r2SCAN+rVV10 predicts that tetragonal Ga2GeS (I-42d) has a volume of 21.8 Å³ per atom.
HSE06+D3 predicts that tetragonal HgAg2GeTe4 (I-4) has a volume of 30.6 Å³ per atom.
r2SCAN+U predicts that monoclinic K2Co3V2O10H2 (C2/m) has a volume of 12.1 Å³ per atom.
DFT-PBEsol predicts that cubic spinel Ga2ZnO4 has a volume of 10.4 Å³ per atom.
r2SCAN+rVV10 gives monoclinic TiCrTe4 (C2/m) a volume of 26.9 Å³ per atom.
DFT-r2SCAN predicts that LaScSb (I4/mmm) has a volume of 29.0 Å³ per atom.
DFT-r2SCAN gives orthorhombic In2Pd3As (Cmcm) a volume of 18.8 Å³ per atom.
r2SCAN+rVV10 gives tetragonal CuCa2O2Cl2 (I4/mmm) a volume of 15.7 Å³ per atom. As measured, it has a volume of 15.99 Å³/atom (diffraction).
DFT-r2SCAN gives Ta3Nb (P4/mmm) a volume of 18.0 Å³ per atom.
r2SCAN+rVV10 gives K2TiTeS2 (Cmcm) a volume of 28.2 Å³ per atom.
r2SCAN+rVV10 gives triclinic Al8In3WSb12 (P1) a volume of 30.5 Å³ per atom.
DFT-r2SCAN gives tetragonal PbCu2Y2 (P4/mbm) a volume of 21.6 Å³ per atom.
DFT-r2SCAN predicts that tetragonal Rh3YSb (I4mm) has a volume of 19.0 Å³ per atom.
DFT-r2SCAN predicts that Sc2Nb3Si3 (Amm2) has a volume of 17.3 Å³ per atom.
DFT-r2SCAN gives trigonal Al2Fe3Ge (P-3m1) a volume of 12.2 Å³ per atom.
r2SCANh gives monoclinic In2CdCu2Se5 (Cm) a volume of 25.3 Å³ per atom.